At the PET-OMAD-S (machine-learned potential) level, Bi substituting for Ta in TaMoSe4 (P-6m2) (1 in 4) (remark: doubtful: it includes the strain energy of another functional's geometry) shows a substitutional energy of 4.1 eV.

According to DFT (r2SCAN), ordered HfGe0.5Si1.5(100) (C2) (film thickness 6.6 Å) (remark: doubtful: it includes the strain energy of another functional's geometry) has a surface energy per unit area of 1.8 J/m^2.

According to PBE+D3(BJ), a sheet of SSeV (P3m1) (1L) (remark: doubtful) has a cleaving energy of 0.6 J/m^2.

According to LAK, AlAs2Ga3P2 (Pm) (remark: doubtful: it includes the strain energy of another functional's geometry) has an excess enthalpy over a mechanical mixture of Pmc21 Al2PAs and Pmc21 Ga2PAs of 1.219 meV atom⁻¹.

Experimentally, TaS2 (P63/mmc) has a work function of 5.6 eV. According to DFT (r2SCAN), a sheet of 2H-TaS2 (P63/mmc) (2 layers) has a work function Φ of 6.1 eV.

According to DFT (PBEsol), CoFeMnPt(110) (P4mm) (film thickness 4.0 Å) has a work function Φ of 4.8 eV.

According to vdW-DF-C09, MoS4V (P-3m1) has a D(E) averaged from about 0.4 eV below to about 0.4 eV above EF of 0.303 states/eV per atom, a spin polarization ratio near the Fermi energy of -14.21 % and a largest atomic spin magnetic moment of 0.653 Bohr magnetons.

According to BLYP+D3(BJ), In3AlP3Sb (Aem2) has an average volume per atom of 27 A^3/atom.

At the hybrid DFT (HSE06) level, C2SiTi(11-20) (P63mc) (film thickness 8.0 Å) shows an EA of 3.1 eV.

At the DFT (PBEsol) level, As3GaIn4P2(11-20) (R3m) (film thickness 4.2 Å) shows an EA of 3.7 eV.

At the DFT (PBE) level, selenium-site tellurium (Te_Se) in a sheet of GaInSSe (1 in every 9 substituted) shows a calculated maximum bandgap in the neighbourhood of the Fermi energy of 1.161 eV and a calculated E_gap (HOMO-LUMO) of 1.161 eV.

According to DFT (PBE), C2CrSc(11-20) (P63/mmc) (film thickness 8.1 Å) (remark: doubtful) has a D(E) averaged from about 0.2 eV below to about 0.2 eV above EF of 0.648 states/eV per atom.

According to PET-OMat-S (machine-learned potential), a neutral carbon vacancy defect (Vac_C) in C2Cs2Pt (P-3m1) (supercell size: 30 atoms, reference: pure elements) has an E_form of 4.2 eV.

Measurements on HfO2 (P21/c) find a volume of 11.53 Å³/atom (diffraction). According to DFT (PBE), HfO2 (P42/nmc) has an average volume per atom of 11 A^3/atom.

At the HSE06@PBE level, monoclinic GaInO3(100) (film thickness 12.7 Å) shows an EA of 4.5 eV.

At the hybrid DFT (HSE06) level, a (100) film of Al3AsP2 (parent-cubic {110} orientation, thickness of about 8 Å, with replacement of the outermost arsenic by antimony) shows an EA of 4.1 eV.